Calculated properties

Q: What does RPBE give for cubic CsHgCl3 in Pm-3m (remark: doubtful)?
A: The Voigt–Reuss–Hill shear modulus is 13.15 GPa, the isotropic Young's modulus in the Voigt–Reuss–Hill (VRH) scheme is 35.04 GPa, the elastic stiffness c11 is 58.36 GPa, the elastic stiffness c12 is 23.12 GPa, the elastic stiffness c44 is 10.79 GPa and the VRH Poisson's ratio is 0.333.

Q: What does PET-MAD-S 1.6 (machine-learned potential) give for CuAu-ordered Ga2SbAs in P-4m2?
A: The Voigt–Reuss–Hill shear modulus is 34.96 GPa, the isotropic Young's modulus in the Voigt–Reuss–Hill (VRH) scheme is 86.83 GPa, the ΔH_mix relative to GaSb (F-43m) and GaAs (F-43m) is 26.98 meV atom⁻¹, the VRH Poisson's ratio is 0.242, the polycrystalline longitudinal elastic wave velocity vl is 4.355 km s⁻¹ and the polycrystalline transverse sound velocity is 2.541 km s⁻¹.

Experimentally, Sn3N4 (γ, spinel, Fd-3m) has a shear modulus of 64 GPa (nanoindentation).
Q: What does GGA-PBEsol give for β-tin nitride?
A: The Voigt–Reuss–Hill shear modulus is 31.38 GPa, the isotropic Young's modulus in the Voigt–Reuss–Hill (VRH) scheme is 86.29 GPa, the elastic stiffness c11 is 142.8 GPa, the elastic stiffness c12 is 108.9 GPa, the elastic stiffness c13 is 71.42 GPa and the elastic stiffness c33 is 257.8 GPa.

Task: estimate the r²SCAN result for Ca4SeS3 in Pm-3m.
Answer: Voigt–Reuss–Hill shear modulus 41.20 GPa, isotropic Young's modulus in the Voigt–Reuss–Hill (VRH) scheme 100.0 GPa, ΔH_mix relative to CaS (Fm-3m) and CaSe (Fm-3m) 12.58 meV atom⁻¹, VRH Poisson's ratio 0.214, polycrystalline longitudinal elastic wave velocity vl 6.237 km s⁻¹ and polycrystalline transverse sound velocity 3.764 km s⁻¹

Q: What does LDA give for Cd2HgSTe2 in Imm2?
A: The Voigt–Reuss–Hill shear modulus is 14.84 GPa, the isotropic Young's modulus in the Voigt–Reuss–Hill (VRH) scheme is 40.56 GPa, the VRH Poisson's ratio is 0.366, the polycrystalline longitudinal elastic wave velocity vl is 3.293 km s⁻¹, the polycrystalline transverse sound velocity is 1.512 km s⁻¹ and the Debye temperature (elastic) is 162.6 K.

Q: What does SevenNet-0 (machine-learned potential) give for PtAgCu3 in R3m?
A: The Voigt–Reuss–Hill shear modulus is 39.21 GPa, the isotropic Young's modulus in the Voigt–Reuss–Hill (VRH) scheme is 107.7 GPa, the elastic stiffness c11 is 234.5 GPa, the elastic stiffness c12 is 135.0 GPa, the elastic stiffness c13 is 91.15 GPa and the elastic stiffness c33 is 193.3 GPa.

Q: What does PET-OMAD-S (machine-learned potential) give for Pt2Pd2GeSi3 in Pm?
A: The Voigt–Reuss–Hill shear modulus is 61.33 GPa, the isotropic Young's modulus in the Voigt–Reuss–Hill (VRH) scheme is 163.9 GPa and the VRH Poisson's ratio is 0.336.

Q: What does PET-OMat-S (machine-learned potential) give for Zn4CdS3Se2 in Cm?
A: The Voigt–Reuss–Hill shear modulus is 27.26 GPa, the isotropic Young's modulus in the Voigt–Reuss–Hill (VRH) scheme is 70.98 GPa, the Γ-point frequency of the computational cell's topmost phonon branch is 305.0 1/cm and the ΔH_mix relative to Cd5S3Se2 (Cm) and Zn5S3Se2 (Cm) is 7.839 meV atom⁻¹.

Task: estimate the GGA-PBEsol result for Pb3S2Se in I4/mmm.
Answer: Voigt–Reuss–Hill shear modulus 30.92 GPa, isotropic Young's modulus in the Voigt–Reuss–Hill (VRH) scheme 78.63 GPa, elastic stiffness c11 96.84 GPa, elastic stiffness c12 61.07 GPa, elastic stiffness c13 13.99 GPa and elastic stiffness c33 144.8 GPa

Task: estimate the PET-OMAD-S+D3(BJ) (machine-learned potential) result for InGaSSe in R3m.
Answer: Voigt–Reuss–Hill shear modulus 13.46 GPa, isotropic Young's modulus in the Voigt–Reuss–Hill (VRH) scheme 35.85 GPa, elastic stiffness c11 83.29 GPa, elastic stiffness c12 30.15 GPa, elastic stiffness c13 14.36 GPa and elastic stiffness c33 50.87 GPa

Task: estimate the GGA-PBEsol result for GaAlNP in Cm.
Answer: Voigt–Reuss–Hill shear modulus 62.85 GPa and isotropic Young's modulus in the Voigt–Reuss–Hill (VRH) scheme 160.2 GPa

Task: estimate the PET-OMAD-S+D3(BJ) (machine-learned potential) result for MgZn5Al4N8 in C2.
Answer: Voigt–Reuss–Hill shear modulus 33.32 GPa, isotropic Young's modulus in the Voigt–Reuss–Hill (VRH) scheme 86.45 GPa, Γ-point frequency of the computational cell's topmost phonon branch 766.9 1/cm, VRH Poisson's ratio 0.297, polycrystalline longitudinal elastic wave velocity vl 5.130 km s⁻¹ and polycrystalline transverse sound velocity 2.755 km s⁻¹

Q: What does PET-OMat-S+D3(BJ) (machine-learned potential) give for Sn3Si2C4Ge in P1?
A: The Voigt–Reuss–Hill shear modulus is 88.88 GPa, the isotropic Young's modulus in the Voigt–Reuss–Hill (VRH) scheme is 217.1 GPa, the Γ-point frequency of the computational cell's topmost phonon branch is 732.4 1/cm and the ΔH_mix relative to Si5C4Ge (I-4) and Sn5C4Ge (I-4) is 26.31 meV atom⁻¹.

Q: What does SevenNet-l3i5+D3(BJ) (machine-learned potential) give for WMo3SeS5Te2 in Pm?
A: The Voigt–Reuss–Hill shear modulus is 20.44 GPa, the isotropic Young's modulus in the Voigt–Reuss–Hill (VRH) scheme is 54.91 GPa, the Γ-point frequency of the computational cell's topmost phonon branch is 438.2 1/cm, the ΔH_mix relative to WMo3Se6Te2 (Pm) and WMo3S6Te2 (Pm) is -0.621 meV atom⁻¹ and the VRH Poisson's ratio is 0.343.

Q: What does MEAM (force field) give for Pd2Ni3 in I4/mmm?
A: The Voigt–Reuss–Hill shear modulus is 70.32 GPa, the isotropic Young's modulus in the Voigt–Reuss–Hill (VRH) scheme is 187.5 GPa, the elastic stiffness c11 is 317.2 GPa, the elastic stiffness c12 is 108.2 GPa, the elastic stiffness c13 is 153.4 GPa and the elastic stiffness c33 is 228.8 GPa.

Q: What does r²SCAN give for antifluorite potassium selenide in Fm-3m?
A: The Voigt–Reuss–Hill shear modulus is 8.65 GPa, the isotropic Young's modulus in the Voigt–Reuss–Hill (VRH) scheme is 22.34 GPa, the elastic stiffness c11 is 30.66 GPa, the elastic stiffness c12 is 11.39 GPa, the elastic stiffness c44 is 8.05 GPa and the VRH Poisson's ratio is 0.291.

In experiments on HgS (F-43m), the C11 is 81.3 GPa (β, 300 K), the C12 is 62.2 GPa (cubic) and the C44 is 26.4 GPa (β, 300 K).
Q: What does GGA-PBEsol give for beta-HgS in F-43m?
A: The Voigt–Reuss–Hill shear modulus is 15.85 GPa, the isotropic Young's modulus in the Voigt–Reuss–Hill (VRH) scheme is 43.72 GPa, the elastic stiffness c11 is 71.34 GPa, the elastic stiffness c12 is 54.68 GPa, the elastic stiffness c44 is 24.34 GPa and the VRH Poisson's ratio is 0.379.

Q: What does PET-MAD-S 1.6 (machine-learned potential) give for Hf2ZrTiN4 in Cmmm?
A: The Voigt–Reuss–Hill shear modulus is 136.4 GPa, the isotropic Young's modulus in the Voigt–Reuss–Hill (VRH) scheme is 340.4 GPa and the VRH Poisson's ratio is 0.248.

Q: What does MACE-MPA-0 (machine-learned potential) give for Co2PdNi2 in I4mm?
A: The Voigt–Reuss–Hill shear modulus is 99.20 GPa, the isotropic Young's modulus in the Voigt–Reuss–Hill (VRH) scheme is 255.4 GPa, the elastic stiffness c11 is 349.6 GPa, the elastic stiffness c12 is 94.83 GPa, the elastic stiffness c13 is 156.1 GPa and the elastic stiffness c33 is 287.6 GPa.

Q: What does PET-OMAD-S (machine-learned potential) give for Si3C2Ge in I-4m2?
A: The Voigt–Reuss–Hill shear modulus is 77.26 GPa, the isotropic Young's modulus in the Voigt–Reuss–Hill (VRH) scheme is 197.9 GPa, the elastic stiffness c11 is 221.9 GPa, the elastic stiffness c12 is 96.51 GPa, the elastic stiffness c13 is 119.3 GPa and the elastic stiffness c33 is 248.0 GPa.

Q: What does PET-OMat-S (machine-learned potential) give for InGaAl2P3As in Pmm2?
A: The Voigt–Reuss–Hill shear modulus is 39.89 GPa, the isotropic Young's modulus in the Voigt–Reuss–Hill (VRH) scheme is 100.7 GPa and the ΔH_mix relative to Ga2Al2P3As (Pmm2) and In2Al2P3As (Pmm2) is -0.469 meV atom⁻¹.

Task: estimate the PET-OMat-S (machine-learned potential) result for MgHg3Ge2Se8 in C2.
Answer: Voigt–Reuss–Hill shear modulus 15.21 GPa, isotropic Young's modulus in the Voigt–Reuss–Hill (VRH) scheme 38.43 GPa, Γ-point frequency of the computational cell's topmost phonon branch 276.7 1/cm, ΔH_mix relative to Hg2GeSe4 (I-4) and Mg2GeSe4 (I-4) -0.108 meV atom⁻¹, VRH Poisson's ratio 0.263 and polycrystalline longitudinal elastic wave velocity vl 2.819 km s⁻¹

Task: estimate the SevenNet-0+D3(BJ) (machine-learned potential) result for Al6As2PSb3 in P31m.
Answer: Voigt–Reuss–Hill shear modulus 22.47 GPa, isotropic Young's modulus in the Voigt–Reuss–Hill (VRH) scheme 60.39 GPa, Γ-point frequency of the computational cell's topmost phonon branch 399.6 1/cm and ΔH_mix relative to Al2AsSb (P3m1) and Al2PSb (P3m1) -0.450 meV atom⁻¹

Q: What does MACE-MPA-0 (machine-learned potential) give for Sc2TaNbO8 in C222?
A: The Voigt–Reuss–Hill shear modulus is 48.80 GPa, the isotropic Young's modulus in the Voigt–Reuss–Hill (VRH) scheme is 132.7 GPa, the Γ-point frequency of the computational cell's topmost phonon branch is 820.8 1/cm, the ΔH_mix relative to ScTaO4 (I-4m2) and ScNbO4 (I-4m2) is -1.337 meV atom⁻¹, the VRH Poisson's ratio is 0.360 and the polycrystalline longitudinal elastic wave velocity vl is 6.677 km s⁻¹.

Q: What does PET-OMAD-S+D3(BJ) (machine-learned potential) give for Bi4S3Te3 in C2/m?
A: The Voigt–Reuss–Hill shear modulus is 22.75 GPa, the isotropic Young's modulus in the Voigt–Reuss–Hill (VRH) scheme is 57.79 GPa and the VRH Poisson's ratio is 0.270.

Task: estimate the PET-MAD-S 1.6+D3(BJ) (machine-learned potential) result for Bi2Sb2Se3Te2S in Cm.
Answer: Voigt–Reuss–Hill shear modulus 16.12 GPa, isotropic Young's modulus in the Voigt–Reuss–Hill (VRH) scheme 40.13 GPa, Γ-point frequency of the computational cell's topmost phonon branch 196.1 1/cm and ΔH_mix relative to Bi2Sb2Se3Te3 (Cm) and Bi2Sb2Se3S3 (Cm) 18.45 meV atom⁻¹

Task: estimate the GGA-PBE result for SnSiO4 in Cmmm.
Answer: Voigt–Reuss–Hill shear modulus 121.6 GPa and isotropic Young's modulus in the Voigt–Reuss–Hill (VRH) scheme 308.4 GPa

Task: estimate the SevenNet-l3i5 (machine-learned potential) result for Cu2InAlO4 in C2/m.
Answer: Voigt–Reuss–Hill shear modulus 51.92 GPa, isotropic Young's modulus in the Voigt–Reuss–Hill (VRH) scheme 139.4 GPa, VRH Poisson's ratio 0.343, polycrystalline longitudinal elastic wave velocity vl 6.181 km s⁻¹, polycrystalline transverse sound velocity 3.025 km s⁻¹ and Debye temperature (elastic) 439.7 K

Q: What does GGA-PBEsol give for Sc2PdPtSb2 in P-4m2?
A: The Voigt–Reuss–Hill shear modulus is 54.85 GPa, the isotropic Young's modulus in the Voigt–Reuss–Hill (VRH) scheme is 142.4 GPa, the ΔH_mix relative to ScPdSb (F-43m) and ScPtSb (F-43m) is 1.755 meV atom⁻¹, the VRH Poisson's ratio is 0.298, the polycrystalline longitudinal elastic wave velocity vl is 4.760 km s⁻¹ and the polycrystalline transverse sound velocity is 2.552 km s⁻¹.

Task: estimate the SevenNet-0 (machine-learned potential) result for Hf4CN3 in Pm-3m.
Answer: Voigt–Reuss–Hill shear modulus 111.1 GPa, isotropic Young's modulus in the Voigt–Reuss–Hill (VRH) scheme 291.4 GPa, ΔH_mix relative to HfN (Fm-3m) and HfC (Fm-3m) -42.30 meV atom⁻¹, VRH Poisson's ratio 0.312, polycrystalline longitudinal elastic wave velocity vl 5.501 km s⁻¹ and polycrystalline transverse sound velocity 2.877 km s⁻¹

Task: estimate the GGA-PBEsol result for In2Ga3As5 in C2.
Answer: Voigt–Reuss–Hill shear modulus 33.69 GPa, isotropic Young's modulus in the Voigt–Reuss–Hill (VRH) scheme 85.50 GPa, VRH Poisson's ratio 0.269, Vickers hardness (empirical model) 5.088 GPa, polycrystalline longitudinal elastic wave velocity vl 4.433 km s⁻¹ and polycrystalline transverse sound velocity 2.493 km s⁻¹

In experiments on Ge (Fd-3m), the shear modulus is 54.8 GPa, the Young's modulus is 128 GPa, the C11 is 128.5 GPa, the C12 is 48 GPa (single crystal, 300 K), the C44 is 66.8 GPa (single crystal, 293 K, high purity) and the Poisson's ratio is 0.207 (isotropic average of measured elastic constants).
Task: estimate the r²SCAN result for diamond-cubic germanium in Fd-3m.
Answer: Voigt–Reuss–Hill shear modulus 55.12 GPa, isotropic Young's modulus in the Voigt–Reuss–Hill (VRH) scheme 132.2 GPa, elastic stiffness c11 127.8 GPa, elastic stiffness c12 46.13 GPa, elastic stiffness c44 67.36 GPa and VRH Poisson's ratio 0.200